First-principles data

At the PBE level, CaFe2PAs [I4mm] shows a density of states N(E) averaged over approximately EF ± 0.2 eV of 0.449 states/eV per atom.

At the PET-OMat-S (machine-learned potential) level, ZrN [P63/mmc] shows an atomic volume of 12.6 Å3/atom. Experiment gives ZrN (Fm-3m) a volume of 11.99 Å³/atom (diffraction).

According to PET-OMat-S (machine-learned potential), MgZn7S6Se2 [P3m1] ((0001) biaxial strain, ε = +3%) has a strain energy of 14.72 meV per atom and an average of the two in-plane principal stresses (tension taken as positive) of 3.523 GPa.

At the PBEsol level, Cs2SiSe3 [C2/m] (+5.4% shear, axes [001] and [010]) shows an average electron effective mass of 1.22 m₀.

At the PBEsol level, 2H delafossite CuInO2 (remark: doubtful) shows a shortest O–X distance (X in the first shell) of 1.837 Å and a maximum first-shell bond length around oxygen of 1.837 Å.

At the HSEsol level, ordered Sn0.5Ge0.5O2 [P-42_1m] shows a calculated energy band gap of 2.81 eV.

At the GFN1-xTB (tight binding) level, ordered WS0.25Se1.75 [P3m1] ((0001) biaxial strain, ε = -1.2%) shows a strain energy of 3.508 meV per atom and an average of the two in-plane principal stresses (tension taken as positive) of -2.586 GPa.

At the r²SCAN level, purple plague (AuAl2) (P = 20 GPa) shows an atomic volume of 16.0 Å3/atom. Measurements on AuAl2 (Fm-3m) at ambient pressure find a volume of 18.00 Å³/atom (diffraction).

According to r²SCAN, a sheet of CaH2O2 has an E_vac − E_VBM of 5.21 eV.

According to PBEsol, Y3AlO6 [R3] (-1.2% uniaxial strain parallel to [11-20]) has a c of 14.23 Å, a crystallographic density Dx of 5.200 g/cm³, a mean nearest-neighbour (NN) spacing of 2.026 Å, a shortest Y–X distance (X in the first shell) of 2.157 Å, a maximum first-shell bond length around yttrium of 2.378 Å and an average transverse strain of 0.450 %.

According to PET-OMAD-S+D3(BJ) (machine-learned potential), AlBNSb [P-6m2] (remark: doubtful: it relaxed to a cell whose proportions differ from the given one's by over 8%) has an atomic volume of 18.0 Å3/atom.

According to PBE+D3(BJ), NbW3S3Se5 [Cm] (remark: doubtful) has a density of states N(E) averaged over approximately EF ± 0.4 eV of 0.268 states/eV per atom.

According to GW (G0W0@LDA), cubic RbCdCl3 [Pm-3m] has a calculated Eg^dir of 4.449 eV.

At the PBEsol level, PtPdSi [I-4m2] shows a minimum optical phonon frequency ω_min at the Γ point (imaginary modes negative) of 175.4 cm^-1.

At the r²SCAN level, TiTaRu2 [P4/mmm] ((110) biaxial strain, ε = +2%) shows a density of states N(E) averaged over approximately EF ± 0.2 eV of 0.747 states/eV per atom and a mean carrier speed at the Fermi energy of 3.706 10⁵ m/s.

According to PBEsol, CrHfF6 [Fm-3m] has a magnetization M of 0.50 μ_B/atom.